We ran HSE06@PBE on rhombohedral Ca2AsI [R-3m, rhombohedral] and found that its calculated electronic band gap is 2.2 eV. When α-Zr [P63/mmc] is calculated with DFT-PBE, the incompressibility is 94 GPa. In the lab, Zr (P63/mmc) shows a bulk modulus of 95.3 GPa (polycrystal, ultrasonic interferometry). When orthorhombic W2PdB2 [Immm, orthorhombic] is calculated with DFT-PBEsol, the formation enthalpy is -0.3 eV/atom. When cubic platinum (Pt) [Fm-3m, cubic] (under 6 GPa pressure) is calculated with DFT (LDA), the calculated electronic band gap is 0.0 eV. In the lab, Pt (Fm-3m) at ambient pressure shows a band gap of 0 eV (a metal, no gap). When NbFeSb [F-43m] is calculated with DFT (LDA), the frequency of the lowest Γ-point optical mode (negative values denote imaginary frequencies) is 216.1 cm⁻¹. When antifluorite beryllium carbide ((001) biaxial strain, ε = +0.8%) is calculated with GW (G0W0@PBE), the calculated min. direct gap is 5.118 eV. When NaInSe2 [C2/m] is calculated with DFT-PBEsol, the incompressibility is 42 GPa. When L12 ScAl3 [Pm-3m] (-3% biaxial strain in the (110) plane) is calculated with DFT-r2SCAN, the density of states N(E) averaged over approximately E_F ± 0.2 eV is 0.295 states/eV per atom, the average Fermi velocity is 7.741 10⁵ m/s, the direction-averaged Drude plasma frequency is 5.990 eV, the ρ_0λ averaged over transport directions is 12.75 10⁻¹⁶ Ω m², the ΔE vs. the undeformed cell is 22.78 meV atom⁻¹ and the average of the two in-plane principal stresses (tension taken as positive) is -7.570 GPa. When HfTaNb2N4 [P4mm] is calculated with DFT-PBEsol, the formation enthalpy is -1.3 eV/atom. When hexagonal WC [P-6m2] is calculated with DFT-PBEsol, the atomic volume is 10 Å^3/atom. In the lab, it shows a volume of 10.38 Å³/atom (diffraction). When beta-mercury sulfide is calculated with DFT-PBEsol (remark: without LO-TO splitting), the highest Γ-point phonon frequency is 167 cm⁻¹. When HgS (F-43m) is measured, the highest zone-centre phonon is 177 cm⁻¹ (film, optical spectra). When Na2Te [Fm-3m] (at 6 GPa) is calculated with DFT-PBE, the calculated electronic band gap is 2.6 eV. When inverse perovskite Sc3InN is calculated with DFT (LDA), the atomic volume is 17 Å^3/atom. In the lab, it shows a volume of 17.60 Å³/atom (diffraction). We ran DFT-PBEsol on δ-HAlO2 [Pmn2_1, orthorhombic] (remark: without LO-TO splitting) and found that its highest Γ-point phonon frequency is 1971 cm⁻¹. In experiments on HAlO2 (boehmite, orthorhombic, Cmc21), the highest zone-centre phonon is 3290 cm⁻¹ (powder, 300 K, FTIR). When A15 V3Ir is calculated with LAK, the density of states N(E) averaged over approximately E_F ± 0.2 eV is 0.527 states/eV per atom. When B2 ScMg is calculated with DFT (LDA), the atomic volume is 22 Å^3/atom.